Simulation summary

DFT (r2SCAN) predicts that palladium has a V/N of 15 Å³/atom. As measured, it has a volume of 14.75 Å³/atom (diffraction).

LAK gives A15 V3Sb (space group Pm-3n, no. 223) a V/N of 15 Å³/atom. In the lab, it shows a volume of 14.71 Å³/atom (diffraction).

PBE+D3(BJ) predicts that antiperovskite K3BrO has a V/N of 28 Å³/atom.

rSCAN predicts that rock-salt RbBr (space group Fm-3m) has a V/N of 41 Å³/atom. Experiment gives it a volume of 40.65 Å³/atom (diffraction).

DFT-PBEsol gives beta-cristobalite SiO2 (space group I-42d) a V/N of 15 Å³/atom. As measured, SiO2 (P3221) has a volume of 12.56 Å³/atom (298 K, diffraction).

DFT-PBEsol predicts that Ni3Hf2S2 (space group R-3m) has a V/N of 14 Å³/atom.

DFT (r2SCAN) gives L10 PtZn a V/N of 14 Å³/atom. When it is measured, the volume is 14.40 Å³/atom (diffraction).

DFT-PBE gives hcp thallium metal (under an applied pressure of 0.5 GPa) a V/N of 31 Å³/atom. As measured, Tl (P63/mmc) at ambient pressure has a volume of 28.57 Å³/atom (297 K, diffraction).

DFT (LDA) gives half-Heusler TaRuSb a V/N of 19 Å³/atom.

DFT-PBEsol gives zinc germanium nitride (space group R-3m, no. 166) (+2.4% (0001) biaxial strain) a V/N of 10 Å³/atom. Experiment gives unstrained ZnGeN2 (Pna21) a volume of 11.40 Å³/atom (diffraction).

PET-OMAD-S (machine-learned potential) gives perovskite-type YRh3B (space group Pm-3m) a V/N of 14 Å³/atom. Experiment gives it a volume of 14.44 Å³/atom (diffraction).

DFT-PBEsol gives L12 MgAg3 (space group Pm-3m, no. 221) (-0.8% (001) biaxial strain) a V/N of 17 Å³/atom. As measured, unstrained MgAg3 (Pm-3m) has a volume of 17.34 Å³/atom (diffraction).

PW91 gives WCu2Pt (space group P4/mmm) a V/N of 14 Å³/atom.

DFT-PBEsol gives B3 beryllium selenide ([110] axis strained uniaxially by -2.4%) a V/N of 17 Å³/atom.

PET-OMAD-S (machine-learned potential) gives rock-salt lithium iodide (under an applied pressure of 2 GPa) a V/N of 24 Å³/atom. In experiments on LiI (Fm-3m) at ambient pressure, the volume is 27.00 Å³/atom (diffraction).

PET-MAD-S 1.6 (machine-learned potential) gives shandite Ni3Sn2S2 a V/N of 16 Å³/atom. As measured, it has a volume of 16.25 Å³/atom (diffraction).